We ran PET-MAD-S 1.6 (machine-learned potential) on rhombohedral MgAl2B2O7 in R32 and found that its frequency of the lowest Γ-point optical mode (negative values denote imaginary frequencies) is 61.83 cm^-1, its direction-averaged lattice contribution to the thermal conductivity at 300 K is 3.811 W/m·K, its phonon thermal conductivity κ_ph in the plane normal to c at 300 K is 3.568 W/m·K, its κ_L along the c axis at 300 K is 4.298 W/m·K and its average κ_L at 300 K (isotopically pure) is 3.823 W/m·K.

When NaYRuH6 in F-43m is calculated with DFT-LDA, the volume per atom is 9.0 Å³ per atom.

When fcc iridium (-1.6% biaxial strain parallel to (111)) is calculated with GFN1-xTB (tight binding), the volume per atom is 15.0 Å³ per atom. Experiment gives unstrained Ir (Fm-3m) a volume of 14.15 Å³/atom (diffraction).

We ran GGA-PBEsol on orthorhombic tantalum pentoxide (Ta2O5) in Cmmm (+2.4% shear, axes [100] and [010]) and found that its ⟨d_NN⟩ is 1.932 Å, its shortest Ta–X distance (X in the first shell) is 1.903 Å and its distance from Ta to its farthest first-shell neighbor is 2.193 Å.